Formula & Symmetry & Theory & Remark & Result & experiment \\
\hline
AgAlS2 & C2/c & PBEsol & doubtful: it relaxed to a cell whose proportions differ from the given one's by over 8% & atomic volume 20.3 Å³ per atom & AgAlS2 (P3m1): volume 18.14 Å³/atom (diffraction) \\
rhombohedral Ge$_3$SeS$_5$ & R3 & HISS & - & calculated lowest direct bandgap 1.792 eV & - \\
Bi3O4I & P4/mmm & r2SCAN & - & frequency of the lowest Γ-point optical mode (negative values denote imaginary frequencies) 52.45 cm-1; mean high-frequency relative permittivity 6.609; long-wavelength refractive index n$_∞$ averaged over polarisation directions 2.571; Δn (n$_e$ − n$_o$) -0.181 & - \\
Ag3TlTiS4 & P-43m & PET-OMat-S (machine-learned potential) & - & shear modulus (VRH average) 6.98 GPa; Hill-averaged Young's modulus 19.63 GPa; elastic tensor component C$_{11}$ 53.95 GPa; elastic tensor component C$_{12}$ 25.53 GPa; elastic tensor component C$_{44}$ 4.15 GPa; Poisson's ratio (Hill) 0.406 & - \\